Computed values

* HfLi4Zn [F-43m, cubic]: PET-OMat-S (machine-learned potential) cell volume per atom 16.1 Å³ per atom
* SnSe [P21/m], -2% uniaxial strain along [100]: r²SCAN+rVV10 mh* (harmonic average over directions) 0.118 mₑ, strain energy 0.531 meV per atom, applied uniaxial stress (σ > 0 for tension) -0.320 GPa; vs lab value: unstrained SnSe (Pnma): hole mass 0.35 m_e (photoemission)
* Au5Ag4Sb [P3m1, trigonal], at 8 GPa: HSE06 cell volume per atom 19.3 Å³ per atom
* stannite Ag2ZnSiSe4, -0.5% biaxial strain in the (001) plane: HSE06 cell volume per atom 24.3 Å³ per atom